Simulation summary

Within hybrid DFT (HSE06), a vacancy on the In sublattice next to a Se-for-P substitution in indium monophosphide (remark: Se_P–v_In can rearrange into a lower defect; v_In can rearrange into a lower defect) is found to have a binding energy Eb (positive = bound) for Se_P^{+1} + V_In^{-1} ⇌ (Se_P–V_In)^{0} of 0.96 eV, a binding energy Eb (positive = bound) for Se_P^{+1} + V_In^{-2} ⇌ (Se_P–V_In)^{-1} of 1.17 eV and a binding energy Eb (positive = bound) for Se_P^{+1} + V_In^{-3} ⇌ (Se_P–V_In)^{-2} of 1.43 eV.
The (20-1) facet of monoclinic Zn2CuY2 [C2/m, No. 12] (Y2Zn termination above Zn) was studied in DFT (r2SCAN), where its direction-averaged surface stress (tensile positive) equals 1.1 N/m.
rhombohedral copper chromium diselenide [R3m, No. 160] was studied in DFT (r2SCAN), where its V/N equals 19.1 Å^3/atom. When it is measured, the volume is 18.89 Å³/atom (diffraction).
The (010) facet of orthorhombic potassium cyanide [Pmmn, No. 59] (KCN termination above KCN) was studied in DFT (r2SCAN), where its surface energy σ equals 0.13 J/m².
A vacancy on the Se sublattice in orthorhombic ordered HgSe0.25S0.75 [Pmn2_1, No. 31] (in the growth that favours it most) was studied in r2SCAN+rVV10 with HSE06 band edges (remark: further charges may be stable), where its defect formation energy ΔHD,q (q = +2, EF = EV) equals -0.24 eV, its defect formation energy ΔHD,q (q = +1, EF = EV) equals 0.06 eV and its defect formation energy ΔHD,q (q = 0, EF = EV) equals 0.36 eV.
Within DFT (r2SCAN), the (010) facet of triclinic CuTb2Ge4O12 [P-1, No. 2] (O termination above Ge, O and O) is found to have a surface energy σ of 0.84 J/m².
Within DFT (r2SCAN), maldonite (BiAu2) is found to have a shortest Au–Au distance of 2.84 Å and a shortest Au–Bi bond length of 3.33 Å.
Within r2SCAN+rVV10, CuRh2F11 [Iba2] is found to have a layer thickness between outermost atomic planes of 5.22 Å, a centre-to-centre layer separation in the crystal of 5.48 Å and a minimum interlayer atom–atom distance of 2.62 Å.
Within DFT (r2SCAN), a neutral vacancy on the As sublattice in h-RuZrAs (site 1a at 0 0 0, As-rich) is found to have an unrelaxed defect formation energy of 2.87 eV and a total magnetic moment change ΔM of 0.0 μB.
The (10-10) facet of trigonal strontium closo-dodecaborate [P31c, No. 159] (H termination above half a layer of H, BH and BH) was studied in DFT (r2SCAN), where its surface relaxation Δz of the outer H atoms (relative to the slab center, outward positive) equals -0.04 Å.
Within DFT (r2SCAN), the (110) facet of orthorhombic MnDyB4 [Pbam, No. 55] (DyB termination above B) (remark: 4f moments left out) is found to have a local magnetic moment of the topmost Mn atoms of 2.06 μB.
Within r2SCAN+U, the (011) surface of Rb2NaCoF6 [Immm] (ending in half a plane of Na over Rb) is found to have a filled surface-state level above Ev of 0.22 eV and a direction-averaged surface stress (tensile positive) of -0.2 N/m.
Within r2SCAN with HSE06 band edges, a Sr-for-Ag substitution in tetragonal silver gallium germanium sulfide [I-4, No. 82] (in the growth that favours it most) is found to have a defect formation energy ΔHD,q (q = +1, EF = EV) of -0.08 eV, a defect formation energy ΔHD,q (q = -1, EF = EV) of 4.44 eV, a defect formation energy ΔHD,q (q = -2, EF = EV) of 7.48 eV and a defect formation energy ΔHD,q (q = -3, EF = EV) of 10.34 eV.
Within DFT (r2SCAN), vacancy-mediated Zr diffusion on the Ga sublattice in gallium monoarsenide (charge state -2) (remark: this method missed its lab check) is found to have a migration energy barrier for 3D percolation of 2.05 eV.
A vacancy on the Zn sublattice in monoclinic ZnCu2SiTe2S2 [C2, No. 5] was studied in r2SCAN with HSE06 band edges, where its (0/−1) charge transition level above the VBM equals 0.06 eV, its (0/−1) charge transition level below the CBM equals 1.72 eV, its (−1/−2) charge transition level above the VBM equals 0.37 eV and its (−1/−2) charge transition level below the CBM equals 1.41 eV.
Within r2SCAN+U, the (100) facet of orthorhombic sodium uranate(V) [Pnma, No. 62] (2 O termination above NaO) is found to have a local magnetic moment of the topmost U atoms of 0.81 μB.